DFT results

With WC, we obtain for orthorhombic Si2CSn in Fmm2 ((010) in-plane biaxial strain of +3%) an energy relative to the unstrained cell of 20.00 meV/atom and a mean in-plane stress, positive in tension of 5.692 GPa.
With r²SCAN+SOC, we obtain for tetragonal Au2In3Sb in P-4m2 a formation energy of -0.22 eV per atom.
Calculations on monoclinic Lu3Cu2AgO6 in C2/m with DFT (PBEsol) yield an electron effective mass of 0.61 electron masses.
In experiments on KCuTe (P63/mmc), the volume is 28.57 Å³/atom (diffraction). With PET-OMat-S (machine-learned potential), we obtain for hexagonal KCuTe in P-6m2 a volume of 29.6 Å³ per atom.
Calculations on monoclinic TeCl in C2/m with PET-MAD-S 1.6+D3(BJ) (machine-learned potential) yield a formation energy of -0.49 eV per atom.
Calculations on rhombohedral SiSb2Te4 in R-3m with r²SCAN+rVV10 (remark: without LO-TO splitting) yield a highest zone-center phonon of 231 cm⁻¹.
Experimentally, unstrained SrCl2 (Fm-3m) has a band gap of 7.5 eV. Calculations on fluorite-type strontium chloride ((111) in-plane biaxial strain of +1.2%) with LDA+SOC yield a calculated smallest direct gap of 5.094 eV.
Experimentally, NaF (Fm-3m) has a volume of 12.44 Å³/atom (303 K, diffraction). With r²SCAN+rVV10, we obtain for tetragonal NaF (sodium fluoride) in I4/mmm (remark: doubtful: two programs disagree under rVV10) a volume of 15.8 Å³ per atom.
Calculations on tetragonal W2IrCo in I4/mmm with DFT (PBEsol) yield a resistivity times mean free path, ρλ (mean over directions) of 8.052 10⁻¹⁶ Ω m², a resistivity times mean free path, ρλ (in the basal plane) of 7.602 10⁻¹⁶ Ω m², a resistivity times mean free path, ρλ (along c) of 9.132 10⁻¹⁶ Ω m², a Poisson's ratio (Hill average) of 0.288, a longitudinal speed of sound in a polycrystal of 5.454 km/s and a transverse speed of sound in a polycrystal of 2.975 km/s.
With DFT (r2SCAN), we obtain for YZr2Pt2Rh in I4mm (remark: doubtful: the cell and its end members may not have kept one structure) an energy of mixing from YZr2Rh3 and YZr2Pt3 in the P4/mmm structure of -3.079 meV/atom.
With PET-MAD-S 1.6 (machine-learned potential), we obtain for monoclinic Na2LiTl2Br5 in C2/m a formation energy of -1.52 eV per atom.
With hybrid DFT (HSE06), we obtain for monoclinic CuScBiCrO6 in Cm a formation energy of -1.81 eV per atom.